Calculated properties

the K-Bi-Pb compound K₂BiPb₃ (space group R3̄m) was studied in vdW-DF-cx, where its volume equals 35.3 Å³ per atom.
Within SevenNet-0 (machine-learned potential), Li₄Fe₄S₄Te₃Se (space group P3m1) is found to have a volume of 20.8 Å³ per atom.
Within DFT (PBEsol), Hf₅ZrNi₃Pt₃Ge₆ (space group Pmm2) is found to have a volume of 17.7 Å³ per atom.
ordered Hf₀.₅Ti₀.₅O₂ (space group C2) was studied in MACE-MPA-0 (machine-learned potential), where its volume equals 13.1 Å³ per atom.
Within DFT (PBE), the hafnium titanium tungsten silicide Hf₂TiWSi₈ (space group C222) is found to have a volume of 15.0 Å³ per atom.
Mn2CoNiP2 (space group Pmn21) was studied in MACE-MPA-0 (machine-learned potential), where its volume equals 11.3 Å³ per atom.
the tin zinc oxide Sn₃ZnO₄ (space group Pmm2) was studied in DFT-LDA, where its volume equals 16.7 Å³ per atom.
Within PET-OMat-S (machine-learned potential), the Ni-Cu compound NiCu₃ (space group C2/m) is found to have a volume of 11.5 Å³ per atom.
Li4CdP2 (space group R-3m) was studied in BLYP, where its volume equals 20.3 Å³ per atom.
InGa2Al3As6 (space group Cm) was studied in DFT (PBEsol), where its volume equals 23.8 Å³ per atom.
Within DFT (PBEsol), ScInF6 (space group R-3) is found to have a volume of 16.2 Å³ per atom.
the Mg-Cu-Ag compound Mg₃CuAg₄ (space group C222) was studied in EAM (force field) (remark: doubtful: it relaxed to a cell whose proportions differ from the given one's by over 8%), where its volume equals 18.2 Å³ per atom.
LiZnP (space group F-43m) was studied in RPBE, where its volume equals 16.4 Å³ per atom. Experiment gives it a volume of 16.08 Å³/atom (diffraction).
In6P2As3Sb (space group Cm) was studied in PET-MAD-S 1.6 (machine-learned potential), where its volume equals 28.4 Å³ per atom.
Ga₂Al₂AsP₃ (space group Fmm2) was studied in PW91, where its volume equals 21.7 Å³ per atom.
Sr₄MoWCr₂O₁₂ (space group I4/mmm) was studied in DFT-LDA (remark: not the ground state), where its volume equals 11.5 Å³ per atom.